Formula  Space group  System  Functional  Mean atomic volume [A^3/atom]  experiment
rhombohedral Ac2SH4  R-3m  -  r2SCAN+SOC  17  -
tetragonal MnCdTe2  P-4m2  -  MS-PBEl  34  -
YAl3O6  R3  +2.25% uniaxial strain along [0001]  WC  10  -
PdSbAs  Pmn21  -  HISS  21  -
Al5As2Sb3  R-3m  -  MACE-MPA-0 (machine-learned potential)  21  -
rhombohedral GaAl3P2Bi2  R3m  (0001)-plane biaxial strain: +0.75%  GGA-PBEsol  26  -
trigonal MgSc2GeO6  P-3m1  (0001)-plane biaxial strain: +0.8%  SevenNet-l3i5 (machine-learned potential)  13  -
monoclinic RbNaMgO2  C2/c  -  B3LYP  16  -
monoclinic CaYPt2  C2  -  SevenNet-l3i5 (machine-learned potential)  23  -
Tl3VSe4  I-43m  +1.5% biaxial strain in the (111) plane  r²SCAN  30  -
orthorhombic Ir2In2B  Immm  under 1.5 GPa pressure  r2SCAN+SOC  16  -
tetragonal Mg2NbAu3  P4/mmm  -  HSE06  17  -
tetragonal CdGa2PbAs4  I-42m  -  r²SCAN  26  -
TaGe  I41md  -  TM  18  -
α-Ta2C  P-3m1  +0.8% biaxial strain in the (11-20) plane  GGA-PBEsol  14  unstrained Ta2C (P-3m1): volume 13.77 Å³/atom (293 K, diffraction)
tetragonal SnPb3O4  I4mm  -  MACE-MPA-0 (machine-learned potential)  22  -
orthorhombic Ag2HgSnS2Se2  Fmm2  (001)-plane biaxial strain: +2.4%  BEEF-vdW  28  -
hexagonal CsScS2  P63/mmc  under uniaxial strain of -3% in the [1-100] direction  r²SCAN  25  -
rhombohedral Cd2In3AlO8  R-3m  -  PET-OMAD-S (machine-learned potential)  13  -
rutile SnO2  -  (100)-plane biaxial strain: -2.4%  HSE06  12  unstrained SnO2 (P42/mnm): volume 11.91 Å³/atom (diffraction)
cubic MgIr2In  Fm-3m  -  r2SCAN+rVV10  16  -
tetragonal Li2TlI3  P-4m2  -  r²SCAN  35  -
orthorhombic TaVIn  Imma  -  r²SCAN  17  -
CaCrO4  I41/amd  at 5 GPa  GGA-PBEsol  13  CaCrO4 (I41/amd) at ambient pressure: volume 13.89 Å³/atom (diffraction)